Computed values

Q: What does GGA-PBE give for CSi2 [P3m1]?
A: The lattice parameter a is 3.221 Å and the cell parameter along the c axis is 8.617 Å.

Q: What does LDA give for galena (PbS)?
A: The lattice parameter a is 5.840 Å, the mass per unit volume is 7.979 g/cm^3, the nearest-neighbor distance averaged over all atoms is 2.920 Å and the minimum interatomic distance is 2.920 Å.
As measured, it has a = 5.94 Å (295 K, synchrotron X-ray powder diffraction) and a density of 7500 kg/m³, or 7.5 g/cm³ (cubic, 299 K).

Task: estimate the GGA-PBEsol result for Hf3As2S3 [P-62m].
Answer: lattice parameter a 7.103 Å, cell parameter along the c axis 3.623 Å, mass per unit volume 8.197 g/cm^3, nearest-neighbor distance averaged over all atoms 2.559 Å and mean nearest-neighbour (NN) distance of arsenic for a coordination number of 6 2.833 Å

Task: estimate the rev-vdW-DF2 result for CuAlSe2 [Amm2].
Answer: lattice parameter a 3.555 Å, cell length b 3.531 Å, cell parameter along the c axis 12.99 Å, mass per unit volume 5.059 g/cm^3, nearest-neighbor distance averaged over all atoms 2.496 Å and average interlayer spacing 6.497 Å
Experimentally, CuAlSe2 (chalcopyrite, I-42d) has a density of 4.7 g/cm³.

Q: What does PBE+D3(BJ) give for MoSe2 [Cm]?
A: The lattice parameter a is 5.688 Å, the cell length b is 3.284 Å, the cell parameter along the c axis is 6.605 Å, the mass per unit volume is 7.135 g/cm^3, the nearest-neighbor distance averaged over all atoms is 2.528 Å and the mean nearest-neighbour (NN) distance of selenium for a coordination number of 3 is 2.528 Å.
When MoSe2 (2H, P63/mmc) is measured, the density is 6.9 g/cm³.

Task: estimate the GGA-PBE result for Li3In [I4/mmm].
Answer: lattice parameter a 4.215 Å, cell parameter along the c axis 8.337 Å, mass per unit volume 3.041 g/cm^3, nearest-neighbor distance averaged over all atoms 2.964 Å and minimum interatomic distance 2.964 Å

Q: What does r²SCAN give for substitutional Cd on the Na site in NaSn5 [P-421m] (1/4 substitution) (remark: doubtful: the k-mesh, or the interpolation on it, may be too coarse)?
A: The lattice parameter a is 6.339 Å and the cell parameter along the c axis is 9.004 Å.

Q: What does GGA-PBEsol give for MnCoNi2B2 [Fmm2]?
A: The lattice parameter a is 4.127 Å, the cell length b is 7.165 Å, the cell parameter along the c axis is 6.944 Å, the mass per unit volume is 8.181 g/cm^3, the nearest-neighbor distance averaged over all atoms is 2.104 Å and the minimum interatomic distance is 2.063 Å.

Task: estimate the GGA-PBEsol result for BaC2N2S2 [C2/c].
Answer: lattice parameter a 10.41 Å, cell length b 6.713 Å, cell parameter along the c axis 8.410 Å, mass per unit volume 2.865 g/cm^3, nearest-neighbor distance averaged over all atoms 1.542 Å and conventional unit cell angle β 90.06 deg
Experimentally, BaC2N2S2 (C2/c) has a = 10.188, b = 6.872, c = 8.522 Å (diffraction, on the paper's own axes).

Task: estimate the GGA-PBEsol result for substitutional Mo on the vanadium site in cubic VO (1/16 substitution).
Answer: lattice parameter a 4.205 Å, average distance from the dopant site to its 6 nearest neighbors 2.168 Å and relative variation of the volume per atom 0.989 %

Task: estimate the GGA-PBEsol result for rutile TiO2.
Answer: lattice parameter a 4.595 Å and cell parameter along the c axis 2.942 Å
Measurements on it find a = 4.584, c = 2.953 Å (rutile).

Q: What does PBE+D3(BJ) give for Sn5SSe9 [P3m1]?
A: The lattice parameter a is 3.824 Å and the cell parameter along the c axis is 29.93 Å.